DFT results

With r2SCAN meta-GGA, we obtain for Cu2Ta3S6 [P63/mmc] a compression modulus of 111 GPa.

With r²SCAN+rVV10, we obtain for PrCdPSe [No. 156] (remark: 4f moments left out) a magnetization M of 0.0 μ_B/atom.

With HSE06 hybrid DFT, we obtain for Li4UO5 [No. 87] a calculated lowest direct bandgap of 4.11 eV and a calculated SOC-corrected band gap of 3.62 eV.

Calculations on CsBiO3 [P63/mmc] with a learned potential, on slabs that it relaxed and DFT didn't yield an average surface energy of the equilibrium crystal shape from slabs relaxed with a machine-learned potential rather than DFT of 0.27 J m-2, a relative area of the predominant {hkl} family on the equilibrium crystal shape (ECS), from MLIP-optimized slabs without DFT reoptimization of 62 %, a flatness of the equilibrium crystal shape from slabs relaxed with a machine-learning potential rather than DFT of 1, a Wulff shape elongation (MLIP-relaxed slabs, no DFT relaxation) of 3.04 and a sphericity Ψ of the Wulff construction from slabs optimized with a machine-learned interatomic potential and not with DFT of 0.79.

Calculations on Ni4Ir3Al4Si4 [No. 215] with r2SCAN meta-GGA yield a magnetization M of 0.0 μ_B/atom.

With r2SCAN meta-GGA, we obtain for Ca3In2Te4 [No. 164] an elastic shear modulus of 23 GPa and a Young's modulus of 56 GPa.

Calculations on Sc3Zr6C8 [No. 1] with DFT-LDA yield a volume of 13 Å^3/atom.

Calculations on RaO [Fm-3m] with r2SCAN meta-GGA yield a magnetization M of 0.0 μ_B/atom.

Calculations on AlSi2C2N [No. 156] with r²SCAN+rVV10 yield a volume of 10 Å^3/atom.

Calculations on Co4GeB [No. 62] (spin-paired calculation) with r2SCAN meta-GGA yield a formation energy per atom of 0.1 eV atom⁻¹.

With DFT (PBEsol), we obtain for Rh2In3 [No. 164] a formation energy per atom of -0.4 eV atom⁻¹.

With r²SCAN, with faces that a learned potential relaxed and DFT didn't, we obtain for LaRh [No. 194] a formation energy of a 5 nm nanoparticle from MLIP-relaxed slabs (no DFT relaxation) of -0.559 eV atom⁻¹.

Calculations on Fe3Se4 (111) [No. 227] with r2SCAN meta-GGA yield a workfunction of 5.4 eV.

Calculations on Tl3NbO4 [No. 31] with an optimally tuned hybrid (PBE-based, with a spin-orbit correction) yield a calculated difference between the minimum direct gap and the fundamental gap with the optimally tuned hybrid functional of 0.70 eV.

With r²SCAN+rVV10, we obtain for K2Zn3Bi3 [No. 193] a D_calc of 5.12 g/cm3, a decomposition energy ΔEd (compound minus competing phases) of 186 meV atom⁻¹, an E_coh per atom of 1.91 eV atom⁻¹ and a density of states at the Fermi level of 0.57 per eV per atom.

With r2SCAN meta-GGA, we obtain for CoNiSn3 (0001) [No. 164] a r2SCAN molecular adsorption energy of H2S of -0.14 eV.

With DFT (PBEsol), we obtain for Zr30BeIn4Bi18N (10-10) [No. 157] a surface energy γ of 1.1 J m-2.

Calculations on RbYP4O12 [No. 14] with r2SCAN meta-GGA yield a flatness of the minimum-surface-energy crystal shape of 1.65, a Wulff area ratio A_{hkl}/A_total for the dominant form of 40 %, a weighted surface energy of the Wulff shape of 0.57 J m-2 and a nanoparticle formation energy (size 5 nm) of -2.602 eV atom⁻¹.

With HSE06 hybrid DFT, we obtain for Na2SrMg(PO4)2 [No. 15] a calculated band gap Eg of 7.1 eV.

With r2SCAN meta-GGA, we obtain for CrTaO4 [No. 113] an elastic shear modulus of 113 GPa and a Young's modulus of 292 GPa. Experiment gives CrTaO4 (alloy, P42/mnm) a shear modulus of 107 GPa and a Young's modulus of 268 GPa.

With r2SCAN meta-GGA, we obtain for La8PdGe5 [I-4] an elastic shear modulus of 25 GPa and a Young's modulus of 64 GPa.

With r2SCAN meta-GGA, we obtain for Cs2Hf9N12 [No. 12] a volume of 15 Å^3/atom.

With r²SCAN+rVV10, we obtain for BaHf2SnS6 [No. 11] a D_calc of 5.69 g/cm3, a decomposition energy ΔEd (compound minus competing phases) of 32 meV atom⁻¹ and an E_coh per atom of 5.45 eV atom⁻¹.

With r²SCAN+rVV10, we obtain for VS2 [R-3m] a largest local moment of 1.45 Bohr magnetons, a net magnetization of 0.17 T and an energy of the lowest non-ferromagnetic order relative to the ferromagnetic state of 2 meV per magnetic atom.

With r2SCAN meta-GGA, we obtain for TaIr4Ge (001) [No. 11] a surface energy γ of 1.3 J m-2.

With r2SCAN meta-GGA, we obtain for P-Ti3AlC (100) (remark: on the TiAl side of (100), O next to Ti, H to Al and Ti) an energy barrier for H2O dissociation from the molecularly adsorbed state (r²SCAN) of 0.61 eV, a r2SCAN dissociative adsorption energy of H2O (adjacent fragments) of -1.59 eV and a transition-state (TS) energy for H2O splitting at the r2SCAN level of -0.32 eV.

With r²SCAN+rVV10, we obtain for ordered W0.5Mo0.5O3 [No. 11] a compression modulus of 69 GPa.

With r²SCAN+rVV10, we obtain for Ta6Ni30Cu6TlTe6 [No. 65] a volume of 15 Å^3/atom.

With r2SCAN meta-GGA, we obtain for Li3Co4Al5 [P4/mmm] (remark: the magnetic order is undecided) a largest local moment of 0.78 Bohr magnetons, a net magnetization of 0.00 T, an abs(P(EF)) of 0.00 % and an energy of the lowest non-ferromagnetic order relative to the ferromagnetic state of -3 meV per magnetic atom.

With r²SCAN+rVV10, we obtain for MgV2O6·2H2O (311) [No. 12] a valence band maximum below the vacuum level of 8.2 eV.

With r2SCAN meta-GGA, we obtain for NiHf3S6 [P21/m] a D_calc of 6.54 g/cm3, a decomposition energy ΔEd (compound minus competing phases) of 5 meV atom⁻¹ and an E_coh per atom of 5.77 eV atom⁻¹.

With r2SCAN meta-GGA, we obtain for Th35N36 [No. 123] a magnetization M of 0.0 μ_B/atom.